Calculations on FeNi2F9 (iron nickel fluoride) [P-3m1, No. 164] with PBE+U yield an E_form of -2.14 eV per atom. Calculations on Li8HfO6 [R-3] with GGA-PBEsol yield a static relative permittivity of 12.7. With GGA-PBEsol, we obtain for LiBiTi2O6 (lithium bismuth titanium oxide) [R3, No. 146] (under biaxial strain of +3% in the (0001) plane, other dimensions fixed) a mean nearest-neighbour distance of 1.937 Å, a smallest first-neighbour distance of oxygen of 1.859 Å and a d_max from O to its first coordination shell of 2.561 Å. Calculations on BiSb3SeTe5 [R3m, No. 160] ((0001)-plane biaxial strain: +1%) with MACE-MPA-0+D3(BJ) (machine-learned potential) yield an elastic strain energy of 1.059 meV atom⁻¹ and an average in-plane stress (tensile positive) of 0.539 GPa. With GGA-PBE, we obtain for Ta2NbN3 [P-6] a lowest q = 0 optical phonon frequency ν_opt (minus sign if imaginary) of 147.3 1/cm. With GW (G0W0 from LDA), we obtain for the Ba-Mg-Bi compound BaMg2Bi2 [P-3m1, No. 164] (+1.2% [0001] uniaxial strain) a computed minimum direct band gap of 1.170 eV. In the lab, CdS (hexagonal, P63mc) shows a formation enthalpy of -161.9 kJ/mol. Calculations on CdS (cadmium sulfide) [P63mc, No. 186] (initial structure: P63mc) with r²SCAN yield an E_form of -0.80 eV per atom. With r²SCAN, we obtain for Pd4AuAgSn4 [Pm] (+3% shear strain between [100] and [010]) a computed band gap of 0.00 eV. Calculations on the Li-Ru-Sc compound LiRuSc2 [Fm-3m, No. 225] with r²SCAN yield a V/N of 17.3 A^3/atom. Calculations on SnSi2 (tin silicide) [P6/mmm, No. 191] with GFN1-xTB (tight binding) (remark: doubtful: it relaxed to a cell whose proportions differ from the given one's by over 8%) yield a relative energy E_rel (reference: Imm2 structure) of 102.4 meV atom⁻¹. Calculations on MoZr5N6 (molybdenum zirconium nitride) [P-6m2, No. 187] with GGA-PBEsol yield an E_form of -1.62 eV per atom. Calculations on the Fe-Co-Pt compound Fe2CoPt5 [P4/mmm, No. 123] with EAM (force field) yield a Hill shear modulus of 70.69 GPa, a polycrystalline Young's modulus (Hill) of 193.8 GPa, an elastic stiffness constant C11 of 363.0 GPa, an elastic stiffness constant C12 of 171.9 GPa, an elastic stiffness constant C13 of 220.6 GPa and an elastic stiffness constant C33 of 299.4 GPa. Calculations on Cr11MnAs7 [Pm] with GGA-PBE yield a V/N of 14.0 A^3/atom. With GGA-PBE, we obtain for a sheet of TiPtSe4 a computed band gap of 0.00 eV. Calculations on MoWS2Se2 [Cm, No. 8] (+1.2% [001] uniaxial strain) with GFN1-xTB (tight binding) (remark: doubtful: it relaxed to a cell whose proportions differ from the given one's by over 8%) yield a reciprocal of the direction-averaged inverse hole effective mass of 0.876 m0, an elastic strain energy of 1.232 meV atom⁻¹ and a σ (uniaxial, tension positive) of 1.798 GPa. When unstrained Mn3SnN (T1 tetragonal (c/a > 1)) is measured, the ordered moment is 3.5 μB (for Mn, Mn(III) site, approximate, preliminary data, neutron diffraction). With revPBE, we obtain for Mn3SnN (manganese tin nitride) [Pm-3m, No. 221] (constrained to the Mn3GaN lattice) a N(E) within ~0.2 eV of EF of 0.762 states/eV per atom, a spin polarization around the Fermi energy of -39.27 % and a maximum local spin moment of 0.712 Bohr magnetons. With rVV10, we obtain for WZrSe2Te2 [P2/m, No. 10] a N(E) within ~0.2 eV of EF of 0.559 states/eV per atom. When Nb2O5 (phase not stated) is measured, the density is 4.47 g/cm³ (given as specific gravity). With GGA-PBE, we obtain for Nb2O5 [Pbam] a lattice parameter a of 5.730 Å, a b lattice parameter of 12.10 Å, a c of 3.585 Å, a ρ_calc of 3.552 g/cm^3, a mean nearest-neighbour distance of 1.855 Å and a smallest first-neighbour distance of niobium of 1.801 Å. With LDA, we obtain for MgPb3O4 (magnesium lead oxide) [I4mm, No. 107] ((001)-plane biaxial strain: +2.25%) a computed minimum direct band gap of 2.014 eV. With GGA-PBE, we obtain for Sr2TiPbO6 (strontium titanium lead oxide) [P4/mmm, No. 123] (at 1.5 gigapascals) a V/N of 13.8 A^3/atom. Experiment gives unstrained InPS4 (tetragonal, I-4) a = 5.59 Å and a density of 3.16 g/cm³. With GGA-PBE, we obtain for InPS4 [I-4, No. 82] ((001)-plane biaxial strain: +2%) a lattice parameter a of 5.966 Å, a c of 8.958 Å, a ρ_calc of 2.855 g/cm^3, a mean nearest-neighbour distance of 2.139 Å, a smallest first-neighbour distance of sulfur of 2.061 Å and a d_max from S to its first coordination shell of 2.061 Å. Calculations on 1T-HfS2 [P-3m1] (-3% biaxial strain in the (0001) plane, other dimensions held) with PBE+D3(BJ) yield an elastic strain energy of 24.12 meV atom⁻¹ and an average in-plane stress (tensile positive) of -5.878 GPa. With vdW-DF-cx, we obtain for Hf2ZrTiS8 (hafnium zirconium titanium sulfide) [P2/m, No. 10] a computed band gap of 0.29 eV. Measurements on TiSi (Pnma) find a = 6.55, b = 3.64, c = 4.99 Å (published cell of synthetic TiSi, on the paper's own axes) and a density of 4.32 g/cm³ (orthorhombic, theoretical density). Calculations on FeB-type TiSi [Pnma] with LDA yield a lattice parameter a of 6.407 Å, a b lattice parameter of 3.597 Å, a c of 4.931 Å, a ρ_calc of 4.438 g/cm^3, a mean nearest-neighbour distance of 2.453 Å and a smallest first-neighbour distance of titanium of 2.525 Å.